First-principles data

Task: estimate the r2SCAN+rVV10 result for tetragonal ZnGeSe3 (I-42d).
Answer: volume 24.3 Å3/atom

Task: estimate the PBEsol result for monoclinic In11S16 (C2/m).
Answer: volume 23.4 Å3/atom

Task: estimate the r²SCAN result for CaGeN2 (P212121).
Answer: volume 13.1 Å3/atom

Task: estimate the r2SCANh result for tetragonal RuSrBa2H6O (P4/mbm).
Answer: volume 13.9 Å3/atom

Q: What does r²SCAN give for rhombohedral IrFeMg2O6 (R3)?
A: The volume is 10.2 Å3/atom.

Q: What does r²SCAN give for hexagonal Ti4GeB2N2 (P-6m2)?
A: The volume is 10.6 Å3/atom.

Task: estimate the r²SCAN result for HfSi3 (Cmcm).
Answer: volume 16.1 Å3/atom

Task: estimate the PBEsol result for V3C8O6 (P-31m).
Answer: volume 10.8 Å3/atom

Task: estimate the r²SCAN result for GeO2 (Pa-3).
Answer: volume 8.6 Å3/atom
When GeO2 (P42/mnm) is measured, the volume is 9.26 Å³/atom (diffraction).

Task: estimate the r²SCAN result for orthorhombic InLa3Po6 (Cmc2_1).
Answer: volume 40.0 Å3/atom

Q: What does r2SCAN+rVV10 give for rhombohedral Cu6NaKS4 (R-3m)?
A: The volume is 21.6 Å3/atom.

Task: estimate the HSE06 result for tetragonal SnGe5Si4 (I-4).
Answer: volume 22.6 Å3/atom

Task: estimate the optB86b-vdW result for monoclinic RuN2O2F4 (C2/m).
Answer: volume 13.2 Å3/atom

Q: What does r²SCAN give for hexagonal Ir3LaB2 (P6/mmm)?
A: The volume is 13.9 Å3/atom.
Experimentally, it has a volume of 13.82 Å³/atom (diffraction).

Q: What does r²SCAN give for monoclinic Mn2LiB7 (Pm)?
A: The volume is 7.5 Å3/atom.

Q: What does HSE06 give for orthorhombic IrPTe (Pca2_1)?
A: The volume is 18.3 Å3/atom.